Calculated properties

## Sc3AlN4 (R-3m)
PBEsol results
Hill-averaged shear modulus GH: 157.9 GPa
modulus of elasticity (Hill average): 382.9 GPa
C11: 443.9 GPa
C12: 122.0 GPa
C13: 98.08 GPa
C33: 472.1 GPa

## ordered PbS0.5Se0.5 (C2/m)
MACE-MPA-0 (machine-learned potential) results
Hill-averaged shear modulus GH: 22.62 GPa
modulus of elasticity (Hill average): 58.34 GPa

## Ag
GFN1-xTB (tight binding) results
Hill-averaged shear modulus GH: 23.98 GPa
modulus of elasticity (Hill average): 67.18 GPa
C11: 133.5 GPa
C12: 102.9 GPa
C44: 32.40 GPa
observed: shear modulus = 28 GPa (single crystal), Young's modulus = 75.8 GPa (fcc), C11 = 124 GPa (fcc, 298 K), C12 = 93 GPa (cubic, single crystal, 298 K, adiabatic), C44 = 46.1 GPa (single crystal)

## ordered Ta0.5Nb0.5Ge2 (P2)
PET-MAD-S 1.6 (machine-learned potential) results
Hill-averaged shear modulus GH: 115.3 GPa
modulus of elasticity (Hill average): 271.1 GPa

## TaCu5 (P6322)
EAM (force field) results
Hill-averaged shear modulus GH: 48.44 GPa
modulus of elasticity (Hill average): 129.5 GPa
C11: 198.6 GPa
C12: 116.1 GPa
C13: 76.83 GPa
C33: 251.8 GPa

## TiCu (Pm-3m), on the lattice of ScCu
PET-OMat-S (machine-learned potential) results
Hill-averaged shear modulus GH: 26.66 GPa
modulus of elasticity (Hill average): 69.77 GPa
C11: 78.35 GPa
C12: 51.95 GPa
C44: 42.54 GPa
observed: unstrained TiCu (amorphous): Young's modulus = 96.7 GPa (293 K)

## rock-salt CrN
PBE results
remark: not the ground state; doubtful
Hill-averaged shear modulus GH: 112.1 GPa
modulus of elasticity (Hill average): 286.3 GPa
C11: 396.1 GPa
C12: 122.9 GPa
C44: 98.19 GPa
Poisson's ratio from the Hill-averaged bulk and shear moduli: 0.277
observed: Young's modulus = 400 GPa (298 K); CrN (Fm-3m): C11 = 540 GPa (film, X-ray diffraction strain analysis of a polycrystalline coating), Poisson's ratio = 0.22 (film)

## Sc3InAlN5 (C2/m)
PET-OMat-S (machine-learned potential) results
Hill-averaged shear modulus GH: 124.9 GPa
modulus of elasticity (Hill average): 309.6 GPa
highest phonon frequency at q = 0 for the cell used in the calculation: 649.6 cm^-1
relative energy vs. Imm2 ordering: -14.56 meV/atom
Poisson's ratio from the Hill-averaged bulk and shear moduli: 0.239
longitudinal wave velocity of the polycrystalline aggregate: 8.432 km/s

## BAlAsSb (Pmm2)
PBE results
Hill-averaged shear modulus GH: 47.98 GPa
modulus of elasticity (Hill average): 118.5 GPa

## ordered In0.5Ga0.5Sb (P3m1)
SevenNet-l3i5 (machine-learned potential) results
Hill-averaged shear modulus GH: 14.42 GPa
modulus of elasticity (Hill average): 37.99 GPa
C11: 57.52 GPa
C12: 27.40 GPa
C13: 21.31 GPa
C33: 56.62 GPa

## Li3As (P63/mmc), in the Li3Sb lattice
PBE results
Hill-averaged shear modulus GH: 13.00 GPa
modulus of elasticity (Hill average): 30.07 GPa
C11: 32.44 GPa
C12: 12.45 GPa
C13: -1.55 GPa

## HfSnS4 (C2/c)
PET-OMAD-S (machine-learned potential) results
Hill-averaged shear modulus GH: 19.04 GPa
modulus of elasticity (Hill average): 48.86 GPa
highest phonon frequency at q = 0 for the cell used in the calculation: 374.1 cm^-1
relative energy vs. I-4m2 ordering: -30.08 meV/atom
Poisson's ratio from the Hill-averaged bulk and shear moduli: 0.283
longitudinal wave velocity of the polycrystalline aggregate: 3.558 km/s